Task: estimate the r²SCAN result for Ir$_2$SiO$_6$ [P2$_1$] (remark: the magnetic order is undecided).
Answer: total magnetic moment per atom 0.06 Bohr magnetons per atom

Q: What does r²SCAN give for GaMgAsPo [R3m]?
A: The total magnetic moment per atom is 0.00 Bohr magnetons per atom.

Task: estimate the r²SCAN result for Rh4SbTe3 [P1].
Answer: total magnetic moment per atom 0.00 Bohr magnetons per atom

Q: What does r²SCAN give for ZnFe2S4 [Pc]?
A: The total magnetic moment per atom is 0.00 Bohr magnetons per atom.

Q: What does r2SCAN+U give for MnVBO4 [Pnma] (remark: the magnetic order is undecided)?
A: The total magnetic moment per atom is 0.00 Bohr magnetons per atom.

Task: estimate the r2SCAN+rVV10 result for TiCo$_3$S$_5$ [P2$_1$/c].
Answer: total magnetic moment per atom 0.00 Bohr magnetons per atom

Q: What does r²SCAN give for NbPO$_5$ [P4$_2$]?
A: The total magnetic moment per atom is 0.00 Bohr magnetons per atom.

Q: What does r²SCAN give for Fe$_3$Ge [Pmmn]?
A: The total magnetic moment per atom is 1.96 Bohr magnetons per atom.
Experiment gives Fe3Ge (hexagonal DO19, P63/mmc) a saturation moment per atom of 1.637 μB (5 K, VSM magnetometry).

Q: What does r2SCAN+D4 give for S [I4$_1$/acd]?
A: The total magnetic moment per atom is 0.00 Bohr magnetons per atom.

Task: estimate the r2SCAN+U result for TiFe$_{20}$O$_{32}$ [R32].
Answer: total magnetic moment per atom 0.38 Bohr magnetons per atom

Task: estimate the r²SCAN result for WBaO$_3$ [Pm-3m].
Answer: total magnetic moment per atom 0.00 Bohr magnetons per atom

Q: What does r²SCAN give for Fe2Al2Si3 [C2/m] (remark: the magnetic order is undecided)?
A: The total magnetic moment per atom is 0.00 Bohr magnetons per atom.